First-principles data

AgAlSn2O6 (P4/mmm) | MACE-MPA-0 (machine-learned potential) | cell volume per atom: 12.8 Å^3/atom
trigonal InAlP2 (indium aluminum phosphide) (P3m1, No. 156) | GFN1-xTB (tight binding) | cell volume per atom: 24.0 Å^3/atom
trigonal intermetallic CoAgAl (P3m1, No. 156), lattice fixed to that of CoCuAl | WC | density of electronic states g(E) within roughly 0.2 eV on either side of the Fermi level: 0.710 states/eV per atom | mean Fermi velocity ⟨vF⟩: 3.578 10⁵ m/s | spin polarisation near the Fermi level: -17.68 % | largest local magnetic moment (spin contribution): 0.688 μ_B
rhombohedral InGaNAs (R3m, No. 160), sheared by +1.5% between the [0001] and [1-100] axes | DFT (PBE) (remark: doubtful: the k-mesh, or the interpolation on it, may be too coarse) | density of electronic states g(E) within roughly 0.2 eV on either side of the Fermi level: 0.109 states/eV per atom
tetragonal Li2PbNAs (P4/mmm, No. 123) | MACE-MPA-0 (machine-learned potential) | ΔEf: -0.10 eV per atom
orthorhombic Pb2ZrTiO6 (lead zirconium titanium oxide) (Amm2, No. 38) | MACE-MPA-0 (machine-learned potential) (remark: doubtful: it relaxed to a cell whose proportions differ from the given one's by over 8%) | Voigt–Reuss–Hill shear modulus: 25.23 GPa | E_Hill: 67.02 GPa | Poisson's ratio νH in the Hill approximation: 0.328 | vL (polycrystal): 3.689 km/s | aggregate shear-wave velocity VS: 1.866 km/s | Debye temperature from elastic constants: 253.2 K; vs observed: PbZr0.5Ti0.5O3 (alloy): shear modulus 30 GPa (ceramic, sample possibly porous)
orthorhombic BaGe (barium germanide) (Cmcm, No. 63) | DFT (PBEsol) | cell volume per atom: 31.7 Å^3/atom; vs observed: volume 32.45 Å³/atom (diffraction)
NbVN2 (P4/mmm) | SevenNet-l3i5 (machine-learned potential) | cell volume per atom: 10.1 Å^3/atom